Simulation summary

With r2SCAN+U+rVV10, we obtain for ScVO3 (Cc) a maximum local moment m_max of 1.48 μ_B, a spontaneous magnetization of 0.00 T and a magnetic energy difference ΔE = E_other − EFM (lowest-energy other order) of -12 meV per magnetic atom.
Calculations on CrBr2 (C2/m) with r2SCAN+U+rVV10 yield a maximum local moment m_max of 3.56 μ_B, a spontaneous magnetization of 0.00 T and a magnetic energy difference ΔE = E_other − EFM (lowest-energy other order) of -10 meV per magnetic atom.
With r2SCAN+U, we obtain for wurtzite CoO a maximum local moment m_max of 2.46 μ_B, a spontaneous magnetization of 0.00 T and a magnetic energy difference ΔE = E_other − EFM (lowest-energy other order) of -56 meV per magnetic atom. In the lab, CoO (Fm-3m) shows an ordered moment of 3.8 μB (for Co, bulk).
Calculations on NaFePdF6 (P312) with r2SCAN+U yield a maximum local moment m_max of 4.10 μ_B, a spontaneous magnetization of 0.00 T and a magnetic energy difference ΔE = E_other − EFM (lowest-energy other order) of -1 meV per magnetic atom.
With GGA-PBE, we obtain for K2IrF6 (P-3m1) a maximum local moment m_max of 0.49 μ_B, a spontaneous magnetization of 0.08 T, a magnitude of the spin polarisation P at the Fermi energy of 100 % and a magnetic energy difference ΔE = E_other − EFM (lowest-energy other order) of 8 meV per magnetic atom.
With r²SCAN, we obtain for Sr2YRuO6 (P1) a maximum local moment m_max of 1.55 μ_B, a spontaneous magnetization of 0.00 T and a magnetic energy difference ΔE = E_other − EFM (lowest-energy other order) of -18 meV per magnetic atom. Measurements on Sr2YRuO6 (P21/c) find an ordered moment of 1.96 μB (powder, for Ru, neutron diffraction).
With GGA-PBE, we obtain for Ba2NiCl6 (Fm-3m) a maximum local moment m_max of 1.45 μ_B, a spontaneous magnetization of 0.00 T and a magnetic energy difference ΔE = E_other − EFM (lowest-energy other order) of -15 meV per magnetic atom.
With GGA-PBE, we obtain for NaCrO3 (C2/c) a maximum local moment m_max of 0.70 μ_B, a spontaneous magnetization of 0.17 T and a magnetic energy difference ΔE = E_other − EFM (lowest-energy other order) of 0.0 meV per magnetic atom.
With r2SCAN+rVV10, we obtain for Mn3SBr2Cl3 (P1) a maximum local moment m_max of 4.31 μ_B, a spontaneous magnetization of 0.22 T and a magnetic energy difference ΔE = E_other − EFM (lowest-energy other order) of -13 meV per magnetic atom.
With r²SCAN, we obtain for K2CuOsO6 (I4/mmm) a maximum local moment m_max of 0.66 μ_B, a spontaneous magnetization of 0.00 T and a magnetic energy difference ΔE = E_other − EFM (lowest-energy other order) of -60 meV per magnetic atom.
With r2SCAN+U, we obtain for MnCrO4 (I-4) a maximum local moment m_max of 3.92 μ_B, a spontaneous magnetization of 0.00 T and a magnetic energy difference ΔE = E_other − EFM (lowest-energy other order) of -11.2 meV per magnetic atom. Measurements on Mn0.5Cr0.5O2 (alloy, orthorhombically distorted rutile, CaCl2 type, Pnnm) find a saturation moment per atom of 0.107 μB.
With r²SCAN, we obtain for ZnRu2O4 (Fd-3m) a maximum local moment m_max of 0.71 μ_B, a spontaneous magnetization of 0.30 T, a magnitude of the spin polarisation P at the Fermi energy of 100 % and a magnetic energy difference ΔE = E_other − EFM (lowest-energy other order) of 30 meV per magnetic atom.
Calculations on CaFe4Sb12 (Im-3) with r²SCAN yield a maximum local moment m_max of 1.45 μ_B, a spontaneous magnetization of 0.00 T, a magnitude of the spin polarisation P at the Fermi energy of 0.0 % and a magnetic energy difference ΔE = E_other − EFM (lowest-energy other order) of -46 meV per magnetic atom.
With r2SCAN+rVV10, we obtain for Co2OF3 (P-3m1) a maximum local moment m_max of 2.64 μ_B and a spontaneous magnetization of 0.00 T.
With r²SCAN, we obtain for ScTi3S6 (P1) (remark: the magnetic order is undecided) a maximum local moment m_max of 0.57 μ_B, a spontaneous magnetization of 0.00 T, a magnitude of the spin polarisation P at the Fermi energy of 0.0 % and a magnetic energy difference ΔE = E_other − EFM (lowest-energy other order) of -3 meV per magnetic atom.
With r²SCAN, we obtain for Ra2PdTeO6 (Fm-3m) a maximum local moment m_max of 1.18 μ_B, a spontaneous magnetization of 0.00 T and a magnetic energy difference ΔE = E_other − EFM (lowest-energy other order) of -161 meV per magnetic atom.